Na5AlO4 (Pbca): calculated and measured properties

Volume: calculated: r²SCAN0 12.9 Å³/atom; r²SCAN 13.18 Å³/atom | experiment: 13.29 Å³/atom (diffraction)